DFT results

| formula | space group | theory | remark | result | experiment |
|---|---|---|---|---|---|
| Ag3AsS4 | I-42m | r2SCAN | has imaginary modes | ε_inf 8.03; refr. index 2.83; Δn 0.052; reflectivity below the band gap 0.229; αel 30.4 Å³ per formula unit; highest LO frequency of the IR-active modes 381 cm⁻¹ | - |
| NaY(CO3)F2 | #62 | r2SCAN | - | ε_inf 2.45; vibrational part of the static dielectric constant 4.72; refr. index 1.56; Δn 0.177; reflectivity below the band gap 0.048; αel 7.80 Å³ per formula unit | refractive index = 1.457 (at 589 nm, least principal value) |
| CaGa2O(BO3)2 | #155 | r2SCAN | has imaginary modes | ε_inf 2.58; refr. index 1.61; Δn 0.042; reflectivity below the band gap 0.054; αel 13.6 Å³ per formula unit; highest LO frequency of the IR-active modes 1386 cm⁻¹ | - |
| BS2F3 | C2/c | HSE06 | - | ε_inf 2.90; refr. index 1.70; Δn 0.630; reflectivity below the band gap 0.068; αel 10.1 Å³ per formula unit | - |
| As2S3 | #166 | HSE06 | - | ε_inf 17.6; refr. index 4.19; Δn 1.718; reflectivity below the band gap 0.378; αel 20.6 Å³ per formula unit | As2S3 (P21/c): electronic permittivity = 7.5; As2S3 (amorphous): refractive index = 2.41 (infrared); As2S3 (orpiment, P21/c): size of the birefringence = 0.6 (at 589 nm) |
| LiCrP2O7 | #4 | HSE06 | - | ε_inf 2.82; refr. index 1.68; Δn 0.050; reflectivity below the band gap 0.064; αel 11.3 Å³ per formula unit | - |
| Hf2Ni2AlBi | #122 | r2SCAN | - | ε_inf 20.0; vibrational part of the static dielectric constant 5.56; refr. index 4.48; Δn 0.035; reflectivity below the band gap 0.403; αel 22.9 Å³ per formula unit | - |
| Zr2SeS3 | #12 | r2SCAN and r2SCAN+rVV10 | - | ε_inf 8.37; vibrational part of the static dielectric constant 23.4; refr. index 2.89; Δn 0.994; reflectivity below the band gap 0.236; αel 24.7 Å³ per formula unit | - |
| GeO2 | #119 | r2SCAN | - | ε_inf 2.50; vibrational part of the static dielectric constant 2.16; refr. index 1.58; Δn 0.003; reflectivity below the band gap 0.051; αel 4.08 Å³ per formula unit | GeO2 (P42/mnm): electronic permittivity = 4.1 (in the basal plane); GeO2 (hexagonal, P3121): size of the birefringence = 0.04; GeO2 (quartz, P3121): refractive index = 1.735 |
| Ag3VSe4 | #215 | HSE06 | - | ε_inf 5.49; refr. index 2.34; Δn 0.000; reflectivity below the band gap 0.161; αel 32.3 Å³ per formula unit | - |
| RbReO4 | #88 | r2SCAN | - | ε_inf 2.57; vibrational part of the static dielectric constant 2.27; refr. index 1.60; Δn 0.026; reflectivity below the band gap 0.054; αel 9.23 Å³ per formula unit | - |
| orthorhombic Ni3(AsO4)2 | - | HSE06 | - | ε_inf 3.82; refr. index 1.95; Δn 0.019; reflectivity below the band gap 0.104; αel 15.8 Å³ per formula unit | - |